Simulation summary

| Formula | Space group | Case | Method | Remark | Result | experimental value |
|---|---|---|---|---|---|---|
| rhombohedral Na₂TlSbI₆ | R3, no. 146 | Ag dopant on a Na site (Ag_Na) (site 1 of 2), 1 in 8 | DFT-HSE06 | - | theoretical largest energy gap near the Fermi level 2.514 eV; theoretical energy gap between occupied and unoccupied states 2.514 eV | - |
| tetragonal germanium diselenide | I4̄2d, no. 122 | neutral Se antisite on the Ge site (Se_Ge), 30-atom cell | DFT-PBEsol | - | theoretical largest energy gap near the Fermi level 0.951 eV; theoretical energy gap between occupied and unoccupied states 0.951 eV | undoped GeSe2 (amorphous): optical gap = 2.2 eV (optical absorption) |
| tetragonal magnesium boron nitride | P4/mmm, no. 123 | - | HISS | - | theoretical largest energy gap near the Fermi level 1.831 eV; theoretical energy gap between occupied and unoccupied states 1.831 eV | - |
| rhombohedral gallium fluoride | R3̄c, no. 167 | - | DFT-PBEsol | - | theoretical largest energy gap near the Fermi level 5.018 eV; theoretical energy gap between occupied and unoccupied states 5.018 eV | band gap = 9.8 eV |
| Hg4S2SeTe | Pmm2 | neutral Hg-on-Te antisite, 32-atom cell | DFT-HSE06 | - | theoretical largest energy gap near the Fermi level 0.616 eV; theoretical energy gap between occupied and unoccupied states 0.616 eV | - |
| CuAu-ordered copper indium sulfide | - | P dopant on an In site (P_In), 1 in 8 | DFT-PBEsol | - | theoretical largest energy gap near the Fermi level 0.415 eV; theoretical energy gap between occupied and unoccupied states 0.415 eV | undoped CuInS2 (I-42d): band gap = 1.53 eV (bulk) |
| tetragonal Zr₂Pt₂GaBi | I4̄2d, no. 122 | Ge dopant on a Ga site (Ge_Ga), 1 in 4 | DFT-HSE06 | - | theoretical largest energy gap near the Fermi level 1.200 eV; theoretical energy gap between occupied and unoccupied states 0.000 eV | - |
| tetragonal Li₂InGaS₄ | I4̄, no. 82 | - | RS-DDH | - | theoretical largest energy gap near the Fermi level 4.148 eV; theoretical energy gap between occupied and unoccupied states 4.148 eV | - |
| orthorhombic ordered Rb₀.₅Li₀.₅Cl | Cmcm, no. 63 | neutral Cl antisite on the Li site (Cl_Li), 48-atom cell | r2SCAN0 | doubtful | theoretical largest energy gap near the Fermi level 4.158 eV | - |
| orthorhombic BaLaNO | Pmc2₁, no. 26 | P dopant on a N site (P_N), 12.5% P | evGW0@PBEsol | - | theoretical largest energy gap near the Fermi level 1.836 eV; theoretical energy gap between occupied and unoccupied states 1.836 eV | - |
| monoclinic MgHg₂Te₃ | Cc, no. 9 | - | DFT-PBEsol | - | theoretical largest energy gap near the Fermi level 0.241 eV; theoretical energy gap between occupied and unoccupied states 0.241 eV | - |
| orthorhombic tantalum pentoxide | Pmmn, no. 59 | Y dopant on a Ta site (Y_Ta), 25% Y | BLYP | - | theoretical largest energy gap near the Fermi level 1.814 eV; theoretical energy gap between occupied and unoccupied states 1.814 eV | Ta2O5 (phase not stated): band gap = 4.0 eV (n-type) |
| trigonal Cd₅HgS₂Se₄ | P3, no. 143 | - | DFT-HSE06 | - | theoretical largest energy gap near the Fermi level 1.372 eV; theoretical energy gap between occupied and unoccupied states 1.372 eV | - |
| orthorhombic Bi₂OS₂ | Cmme, no. 67 | - | EV93 | - | theoretical largest energy gap near the Fermi level 1.263 eV; theoretical energy gap between occupied and unoccupied states 1.263 eV | Bi2OS2 (tetragonal layered, CeOBiS2 type, P4/nmm): band gap = 0.99 eV (powder, diffuse reflectance) |
| orthorhombic Sr₂ZnS₃ | Pnma, no. 62 | Cd dopant on a Zn site (Cd_Zn), 1 in 8 | DFT-HSE06 | - | theoretical largest energy gap near the Fermi level 3.392 eV; theoretical energy gap between occupied and unoccupied states 3.392 eV | - |
| InGa6Sb7 | P1 | neutral Sb interstitial, 28-atom cell | DFT-HSE06 | - | theoretical largest energy gap near the Fermi level 0.469 eV; theoretical energy gap between occupied and unoccupied states 0.000 eV | - |
| MgZn2S3 | P31m | - | DSH | - | theoretical largest energy gap near the Fermi level 4.381 eV; theoretical energy gap between occupied and unoccupied states 4.381 eV | - |
| chalcopyrite zinc tin phosphide | I4̄2d, no. 122 | - | evGW0@r2SCAN | - | theoretical largest energy gap near the Fermi level 1.637 eV; theoretical energy gap between occupied and unoccupied states 1.637 eV | band gap = 1.45 eV (chalcopyrite) |
| 1T-HfS2 | P-3m1 | Si substituting for S, 1 in 18 | DSH | doubtful: the run may have ended in a false, metastable or unconverged electronic or spin state | theoretical largest energy gap near the Fermi level 0.246 eV; theoretical energy gap between occupied and unoccupied states 0.246 eV; net spin magnetisation per cell 4 Bohr magnetons; largest on-site spin moment 0.656 Bohr magnetons | undoped HfS2 (1T layered, P-3m1): band gap = 2.0 eV |
| monoclinic Rb₂Te₅ | C2/m, no. 12 | - | RS-DDH | - | theoretical largest energy gap near the Fermi level 0.958 eV; theoretical energy gap between occupied and unoccupied states 0.958 eV | - |
| scheelite-type yttrium orthovanadate | I4₁/a, no. 88 | Te dopant on a vanadium site (Te_V), 1 in 4 | M06-2X | doubtful | theoretical largest energy gap near the Fermi level 4.865 eV | undoped YVO4 (I41/amd): band gap = 3.8 eV |
| monoclinic SrBiO₃ | C2/c, no. 15 | - | DD-RSH-CAM | - | theoretical largest energy gap near the Fermi level 1.739 eV; theoretical energy gap between occupied and unoccupied states 1.739 eV | - |
| tetragonal AgTlI₂ | I4/mcm, no. 140 | neutral I self-interstitial (Iᵢ), 32-atom cell | GW (G0W0@r2SCAN) | - | theoretical largest energy gap near the Fermi level 1.296 eV; theoretical energy gap between occupied and unoccupied states 1.296 eV | - |
| FrScSe2 | P63/mmc | P substituting for Se, 1 in 16 | DFT-HSE06 | - | theoretical largest energy gap near the Fermi level 1.051 eV; theoretical energy gap between occupied and unoccupied states 0.520 eV; net spin magnetisation per cell 1 Bohr magnetons; largest on-site spin moment 0.286 Bohr magnetons | - |